2H-WSeS in P63mc
functional: hybrid DFT (HSE06)
calculated E_g^dir: 2.09 eV
experiment: WSeS (alloy, P63/mmc): optical gap = 1.77 eV (1 layer, micro-photoluminescence peak)

Mg₂ZnP₂ in No. 156
functional: DFT (r2SCAN)
optical permittivity ε_opt: 9.29
min. optical phonon freq. (Γ point): 121 cm-1
highest phonon frequency at Γ with the non-analytical term correction: 407 cm-1
mean polar phonon frequency: 169 cm-1

AgPH2Se2 in C2/m
functional: hybrid DFT (HSE06)
calculated E_g^dir: 2.02 eV

ZrNiP8 in P-31c
functional: DFT (r2SCAN)
quasi-static Q_LSPR (−ε_1/ε_2) at 633 nm: 0.00
power reflection coefficient at 633 nm: 37 %
T_vis (daylight, 10 nm thick film): 31 %
difference in reflectivity between polarization directions at a wavelength of 633 nm: 3 points
plasma frequency anisotropy ω_p,mid/ω_p,max along the principal axes: 0.70
average interband ε_2 from 800 to 2500 nm: 35.8